Calculated properties

Crystal & Symmetry & Functional & Result & measured \\
\hline
olivine-type Al$_{2}$BeO$_{4}$ & - & hybrid DFT (HSE06) & calculated min. direct gap 8.33 eV & band gap = 9.0 eV (single crystal, 300 K, estimate from VUV reflection and luminescence excitation spectra) \\
CaHg2O2 & Cmc21 & hybrid DFT (HSE06) & calculated min. direct gap 2.66 eV & - \\
K3TaNb2O9 & P3m1 & hybrid DFT (HSE06) & calculated min. direct gap 3.98 eV; calculated E$_{gap}$ with SO coupling 3.72 eV; mass density 5.41 g/cm³; decomposition energy (negative if stable) 3 meV atom⁻¹ & - \\
Na$_{2}$Ge$_{2}$O$_{5}$ & Pbca, #61 & hybrid DFT (HSE06) & calculated min. direct gap 4.57 eV; calculated E$_{gap}$ with SO coupling 4.57 eV & - \\
Mg$_{3}$Mn$_{2}$C$_{5}$N$_{10}$ & C2/m, #12 & hybrid DFT (HSE06) & calculated min. direct gap 4.07 eV & - \\
Zn$_{3}$CdSeS$_{3}$ & Cm, #8 & hybrid DFT (HSE06) & calculated min. direct gap 2.66 eV & - \\
Na3InO3 & P-1 & hybrid DFT (HSE06) & calculated min. direct gap 2.98 eV; mass density 3.45 g/cm³ & - \\
γ-Mg$_{2}$SiO$_{4}$ & - & HSEsol & calculated min. direct gap 7.12 eV; mass density 3.63 g/cm³; decomposition energy (negative if stable) 51 meV atom⁻¹ & density = 3.56 g/cm³ (spinel, 298 K); Mg2SiO4 (forsterite, olivine, Pnma): band gap = 8.8 eV (approximate) \\